Calculated properties

## tetragonal Ga1 In4 N5 (I-4, No. 82)
HSE06 hybrid DFT results
computed band gap: 0.88 eV
measured: Ga0.2In0.8N (alloy, P63mc): band gap 0.98 eV (film, 10 K, photoluminescence)

## BeZnTe2 (R3m), -1.2% biaxial strain in the (0001) plane
r2SCAN meta-GGA results
volume: 25.2 Å³/atom

## orthorhombic O4 Pb3 (Pbam, No. 55), uniaxial [010] strain of +4.5%, laterally clamped
r2SCAN meta-GGA results
energy relative to the unstrained cell: 9.367 meV/atom
uniaxial stress, positive in tension: 3.585 GPa

## trigonal Bi2 Ca1 Mg2 (P-3m1, No. 164), at p = 2 GPa
r2SCAN-L results
volume: 28.4 Å³/atom
measured: Bi2 Ca1 Mg2 (P-3m1) at ambient pressure: volume 29.76 Å³/atom (diffraction)

## tetragonal Bi2 Cs2 Mg1 Sr1 (P-4m2, No. 115)
HSE12 results
elastic Debye temperature: 124.7 K

## NaYIn2Cl6 (R3)
HSEsol results
computed smallest direct gap: 4.551 eV

## tetragonal Au1 In1 Sc2 (P4/mmm, No. 123)
HISS results
density of states within about 0.2 eV of the Fermi level: 0.357 states/eV per atom

## hexagonal C2 N3 Nb4 W1 (P-6m2, No. 187)
DFT (PBEsol) results
bulk modulus: 339 GPa

## orthorhombic Al1 K3 P2 (Ibam, No. 72), +1.6% (001) biaxial strain
PET-MAD-S 1.6 (machine-learned potential) results
energy relative to the unstrained cell: 2.101 meV/atom
mean in-plane stress, positive in tension: 0.692 GPa

## LiIO3 (P63)
HSE06 hybrid DFT results
computed smallest direct gap: 5.329 eV

## cubic Ag1 La1 Ni4 (F-43m, No. 216)
OFR2 results
volume: 14.4 Å³/atom

## orthorhombic Mg1 Se2 Zn1 (Pmn2_1, No. 31)
r2SCAN meta-GGA results
hole mass (harmonic mean over directions): 0.525 m_e
highest zone-centre vibration of the computed cell: 314.8 cm⁻¹
energy of mixing from MgSe and ZnSe in the P42/mnm structure: 13.34 meV/atom

## Cs2LiInCl6 (Fm-3m)
DD-r2SCANH results
computed smallest direct gap: 6.007 eV

## BaSe3 (P4/mbm)
PET-OMat-S+D3(BJ) (machine-learned potential) results
remark: without LO-TO splitting
top optical phonon: 174 cm-1

## Na2Be2SbAs (P-3m1), 2 + 2 superlattice
HSE12s results
computed band gap: 1.23 eV

## orthorhombic Cu3 Pt2 Y1 (Imm2, No. 44)
HSE06 hybrid DFT results
computed band gap: 0.00 eV